- BiO₆Sr₂Ta (P4/mmm, no. 123): DFT (PBE) electronic density of states near the Fermi level (within about 0.2 eV) 0.096 states/eV per atom
- Ge₃IrPd₃Pt₂ (Pm, no. 6), +1.5% biaxial strain in the (010) plane: DFT (r2SCAN) electronic density of states near the Fermi level (within about 0.2 eV) 0.324 states/eV per atom, average in-plane stress (tensile positive) 2.549 GPa
- Nb2CoAlS2 (Pm), -1.5% uniaxial strain along [100]: DFT (LDA) electronic density of states near the Fermi level (within about 0.2 eV) 0.379 states/eV per atom
- Cu2IrGa (Fm-3m), at 20 GPa: DFT (PBE) electronic density of states near the Fermi level (within about 0.2 eV) 0.412 states/eV per atom, avg. Fermi velocity vF 7.249 10⁵ m/s
- B₄CoFe₂Ni (Pm, no. 6): vdW-DF electronic density of states near the Fermi level (within about 0.2 eV) 0.492 states/eV per atom, near-EF spin polarization -55.35 %, largest local magnetic moment (spin contribution) 0.892 μB
- tantalum carbide (P6₃mc, no. 186), started as P63mc (form 2): RPBE electronic density of states near the Fermi level (within about 0.2 eV) 0.351 states/eV per atom
- CrS₄V (P6̄m2, no. 187): DFT (r2SCAN) electronic density of states near the Fermi level (within about 0.2 eV) 0.146 states/eV per atom, near-EF spin polarization -41.25 %, largest local magnetic moment (spin contribution) 0.930 μB
- Mn₂NdSi₂ (I4/mmm, no. 139), +2% uniaxial strain along [001], other dimensions held: DFT (r2SCAN) electronic density of states near the Fermi level (within about 0.2 eV) 0.619 states/eV per atom, near-EF spin polarization -28.39 %, largest local magnetic moment (spin contribution) 2.677 μB; vs experiment: unstrained Mn2NdSi2 (I4/mmm): ordered moment = 2.83 μB (for Nd, 1.6 K, neutron diffraction)
- AlCoN₂Ti₄ (P6̄m2, no. 187), +1.5% uniaxial strain along [0001]: WC electronic density of states near the Fermi level (within about 0.2 eV) 0.759 states/eV per atom, strain energy 2.495 meV per atom, uniaxial stress (tension positive) 4.274 GPa
- AlC₃RuTi₅ (R3m, no. 160), +3% uniaxial strain along [0001]: WC electronic density of states near the Fermi level (within about 0.2 eV) 0.460 states/eV per atom
- Mn2Te3 (R-3c), -0.8% biaxial strain in the (0001) plane: DFT (LDA) electronic density of states near the Fermi level (within about 0.2 eV) 0.829 states/eV per atom, largest local magnetic moment (spin contribution) 2.349 μB
- MoBr3 (P63/mcm): PBE+D3(BJ) electronic density of states near the Fermi level (within about 0.2 eV) 0.138 states/eV per atom, near-EF spin polarization 27.94 %, largest local magnetic moment (spin contribution) 1.761 μB
- infinite-layer CaCuO₂: DFT (PBE) electronic density of states near the Fermi level (within about 0.2 eV) 0.185 states/eV per atom, avg. Fermi velocity vF 6.482 10⁵ m/s
- Al₅Ni₂ (I4/mmm, no. 139), +2.4% uniaxial strain along [110], other dimensions held: DFT (LDA) electronic density of states near the Fermi level (within about 0.2 eV) 0.312 states/eV per atom, uniaxial stress (tension positive) 4.683 GPa
- MoN₄Zr₃ (Cmmm, no. 65), at 12 GPa: DFT (PBE) electronic density of states near the Fermi level (within about 0.2 eV) 0.306 states/eV per atom
- ordered Ta₀.₅Nb₀.₅Te₂ (P6̄m2, no. 187), -1% biaxial strain in the (0001) plane: optB88-vdW electronic density of states near the Fermi level (within about 0.2 eV) 0.977 states/eV per atom
- S₄TaW, two-dimensional crystal: WC electronic density of states near the Fermi level (within about 0.2 eV) 0.402 states/eV per atom
- FePtPd2 (F-43m): DFT (PBE) electronic density of states near the Fermi level (within about 0.2 eV) 0.785 states/eV per atom, avg. Fermi velocity vF 2.995 10⁵ m/s, near-EF spin polarization -19.65 %, largest local magnetic moment (spin contribution) 3.216 μB
- IrMn₆Pd (P6̄m2, no. 187), -0.8% uniaxial strain along [0001]: LDA (VWN) electronic density of states near the Fermi level (within about 0.2 eV) 0.741 states/eV per atom
- AuSn₂ (Fm3̄m, no. 225), on the lattice of AuGa2: DFT (LDA) electronic density of states near the Fermi level (within about 0.2 eV) 0.476 states/eV per atom
- selenium (Pmma, no. 51), +3% biaxial strain in the (001) plane, other dimensions held: r²SCAN+D3(BJ) electronic density of states near the Fermi level (within about 0.2 eV) 0.500 states/eV per atom, avg. Fermi velocity vF 9.517 10⁵ m/s, average in-plane stress (tensile positive) 4.147 GPa
- hexagonal iron(II) telluride (P6₃/mmc, no. 194): DFT (PBE) electronic density of states near the Fermi level (within about 0.2 eV) 0.999 states/eV per atom, near-EF spin polarization -33.80 %, largest local magnetic moment (spin contribution) 1.928 μB; vs experiment: FeTe (P4/nmm): ordered moment = 2 μB (for Fe, approximate value, slight excess Fe, neutron diffraction)
- ordered Hf₀.₇₅Ti₀.₂₅N (Pmm2, no. 25), -0.75% uniaxial strain along [001]: DFT (PBE) (remark: doubtful) electronic density of states near the Fermi level (within about 0.2 eV) 0.294 states/eV per atom
- VMnP (P4/nmm), +2% biaxial strain in the (110) plane: DFT (PBE) electronic density of states near the Fermi level (within about 0.2 eV) 0.801 states/eV per atom, near-EF spin polarization -27.47 %, largest local magnetic moment (spin contribution) 1.596 μB, strain energy 13.37 meV per atom, average in-plane stress (tensile positive) 8.467 GPa